DFT results

When TaPd2Cu (I4/mmm) is calculated with optB88-vdW, the atomic volume is 15 Å3/atom. We ran GGA-PBEsol on NaRbO (F-43m, #216) and found that its formation energy is -1.0 eV/atom. We ran HSE on NiLiCsF$_6$ (P312, #149) (fixed CsLiPdF$_6$ cell) and found that its theoretical lowest direct bandgap is 4.714 eV. When YHBrI (P6$_3$mc, #186) is calculated with rVV10, the theoretical lowest direct bandgap is 3.204 eV. We ran r²SCAN on TiYNO$_2$ (I2$_1$2$_1$2$_1$, #24) and found that its lattice parameter a is 5.460 Å, its unit cell dimension b is 5.488 Å, its c-axis lattice parameter is 7.661 Å, its volumetric mass density is 5.289 g cm⁻³, its mean NN distance is 2.031 Å and its average distance between Y and its 5 nearest neighbours is 2.334 Å. When Ag$_2$MgBa (R-3m, #166) is calculated with LDA, the atomic volume is 26 Å3/atom. When alpha-GaN (+2% isotropic strain within the (10-10) plane) is calculated with WC (remark: without LO-TO splitting), the maximum zone-center phonon frequency (no LO-TO splitting) is 648 cm^-1. Experimentally, unstrained GaN (P63mc) has a highest zone-centre phonon of 692 cm⁻¹ (300 K, inelastic x-ray scattering). We ran SG4 on InIrNb (P-62m, #189) and found that its atomic volume is 17 Å3/atom.